At the GGA-PBEsol level, tetragonal BTO (P4mm, No. 99) shows a D$_{calc}$ of 6.071 g/cm^3, an avg. NN distance r$_{NN}$ of 2.092 Å, an a of 3.968 Å and a mean Ba-site bond distance (CN = 8) of 2.796 Å. Experimentally, it has a density of 6.017 g/cm³ and a = 3.992, c = 4.038 Å (tetragonal perovskite, 300 K, high-resolution XRD).
According to GGA-PBEsol, Gd2TiAlO6 (Fm-3m) has a D$_{calc}$ of 7.429 g/cm^3, an avg. NN distance r$_{NN}$ of 2.025 Å, an a of 7.571 Å and a mean Gd-site bond distance (CN = 12) of 2.677 Å.
According to GGA-PBE, KAuBrI (R3m) (at 1.5 GPa) has a D$_{calc}$ of 5.626 g/cm^3, an avg. NN distance r$_{NN}$ of 2.916 Å and a mean Au-site bond distance (CN = 6) of 3.205 Å.
According to GGA-PBEsol, In$_2$GaSb$_2$As (Imm2, No. 44) has a D$_{calc}$ of 5.627 g/cm^3, an avg. NN distance r$_{NN}$ of 2.665 Å, an a of 4.403 Å, a lattice constant b of 4.424 Å, a cell length c of 18.72 Å and a mean Sb-site bond distance (CN = 4) of 2.754 Å.